Simulation summary

Within PBE, GaTi2SeS2 (C2, No. 5) (+2.4% axial strain in the [010] direction) is found to have a calculated band gap of 0.00 eV.
Within B3LYP, ordered Mg0.5Zn0.5Cl2 (Cmmm, No. 65) is found to have a calculated band gap of 5.06 eV.
Within rev-vdW-DF2, Al4Se3 (R-3m, No. 166) is found to have a calculated band gap of 0.00 eV.
Within LDA, V3Mn3Sn2 (Amm2) (-1.6% biaxial strain in the (001) plane) (remark: doubtful) is found to have a calculated band gap of 0.00 eV.
marcasite-type OsP2 was studied in GW (G₀W₀@PBE), where its calculated band gap equals 1.04 eV. Measurements on it find a band gap of 1.2 eV (C18).
Within PBE+D4, ZnKP (P6_3/mmc, No. 194) (biaxially strained by +1% in the (0001) plane) is found to have a calculated band gap of 0.91 eV.
Within PBE0@PBE, a sheet of HfSn2S5Se (+2.4% biaxial strain in its plane) is found to have a calculated band gap of 2.18 eV.
Within PBE0@PBE, α-quartz SiO2 (uniaxial [0001] strain of +3%, laterally clamped) is found to have a calculated band gap of 8.17 eV. Experimentally, unstrained SiO2 (quartz, P3121) has a band gap of 9.0 eV (approximate).
Within PBE, ordered AlP0.5As0.5 (P-4m2, No. 115) (biaxially strained by +1.2% in the (001) plane) is found to have a calculated band gap of 1.30 eV.
Within SCAN, Zn2CaP2 (P-3m1, No. 164) (biaxially strained by +1% in the (0001) plane) is found to have a calculated band gap of 1.08 eV.
Within LAK, ordered InP0.2As0.6Sb0.2 (Cm, No. 8) is found to have a calculated band gap of 0.43 eV.
Within AM05, ordered PbS0.6Te0.4 (I4/mmm, No. 139) (biaxially strained by +1.5% in the (110) plane) is found to have a calculated band gap of 0.00 eV.
Within PBE, CoNiGeSi (Pmn21) (-2.25% uniaxial strain along [100]) is found to have a calculated band gap of 0.00 eV.
Within HSEsol, In3PSb2 (P3m1, No. 156) is found to have a calculated band gap of 0.00 eV.
Within PBEsol, Ag3Ca3PAs2 (P-6, No. 174) (biaxially strained by -2.4% in the (0001) plane) is found to have a calculated band gap of 0.00 eV.
Within PBE+D3(BJ), ordered Al1.5Ga0.5O3 (R-3, No. 148) (biaxially strained by -1% in the (0001) plane) is found to have a calculated band gap of 5.01 eV. Measurements on Al1.5Ga0.5O3 (alloy, R-3c) find a band gap of 7.88 eV (film, XPS energy-loss onset).